- rock-salt ScN in Fm-3m, +1.5% biaxial strain in the (001) plane: PET-OMat-S (machine-learned potential) cell volume per atom 11.8 Å³ per atom [lab value: unstrained ScN (Fm-3m): volume 10.94 Å³/atom (diffraction)]
- Pb3S2Se in P-3m1: SevenNet-0 (machine-learned potential) cell volume per atom 28.1 Å³ per atom